Cu2Hg3Pt3 [P4mm] (+1% biaxial strain in the (001) plane) was studied in PET-MAD-S 1.6 (machine-learned potential), where its elastic strain energy equals 1.007 meV/atom and its direction-averaged in-plane stress σip (positive for tension) equals 0.929 GPa.

N4NbTa3 [Pmm2] was studied in r²SCAN, where its volume equals 10.6 Å³ per atom.

Ir11Ni [P-6m2] (at 2 GPa) was studied in GGA-PBE, where its lowest optical phonon frequency at Γ (imaginary shown as negative) equals 24.71 cm-1.

ClCuMgP [P4/mmm] was studied in GGA-PBE (remark: doubtful: the cell is unstable against strain in DFT), where its elastic stiffness c11 equals 28.42 GPa, its elastic stiffness c12 equals 90.15 GPa, its elastic stiffness c13 equals 43.95 GPa, its elastic stiffness c33 equals 168.5 GPa and its elastic stiffness c44 equals 29.69 GPa.

Within GGA-PBE, AsOsP [Pmn21] (at 6 GPa) is found to have a volume of 15.7 Å³ per atom.

Within LDA, Al2TeSe [P63mc] (remark: without LO-TO splitting) is found to have a top zone-centre optical mode of 447 cm-1.

InLiO2 [R-3m] (-0.75% uniaxial strain along [0001]) was studied in GGA-PBEsol, where its a equals 3.179 Å, its c-axis length equals 14.84 Å, its density equals 5.897 g/cm3, its avg. NN distance rNN equals 2.203 Å, its min. Li–1NN distance equals 2.234 Å and its distance from Li to its farthest first-shell neighbor equals 2.234 Å.

hexagonal Ge2Sb2Te5 [P-3m1] was studied in PBE0@PBE (remark: doubtful: the k-points may have missed a band edge, or a crossing of bands), where its computed band gap equals 0.99 eV. Measurements on it find an optical gap of 0.5 eV (hexagonal).

Within GW (G0W0@PBE), Ge2S5Sc2 [P-3m1] is found to have a computed band gap of 1.26 eV.

BrI2PbRb [P4/mmm] (at 1 GPa) was studied in GGA-PBE, where its a equals 6.288 Å, its c-axis length equals 5.857 Å, its density equals 4.492 g/cm3, its avg. NN distance rNN equals 3.288 Å, its min. I–1NN distance equals 3.144 Å and its distance from I to its farthest first-shell neighbor equals 3.144 Å.

Within AM05, a sheet of SnPbSSe (remark: doubtful) is found to have an electron affinity of 2.77 eV.

Within SevenNet-0 (machine-learned potential), BeHg2STe2 [Imm2] (remark: doubtful: it relaxed to a cell whose proportions differ from the given one's by over 8%) is found to have a bulk modulus of 44 GPa.

Ge3I8Sn [P3m1] was studied in rev-vdW-DF2, where its volume equals 36.9 Å³ per atom.

Within MS2, ScNbO4 [P-4m2] is found to have a computed smallest direct gap of 2.328 eV. When ScNbO4 (monoclinic wolframite-type, P2/c) is measured, the band gap is 4.8 eV (powder, UV-vis diffuse reflectance).

AsIW [P-6m2] was studied in r²SCAN, where its DOS at EF equals 1.046 states/eV per atom.

CdHgW2O8 [P2] was studied in GGA-PBE, where its volume equals 13.4 Å³ per atom.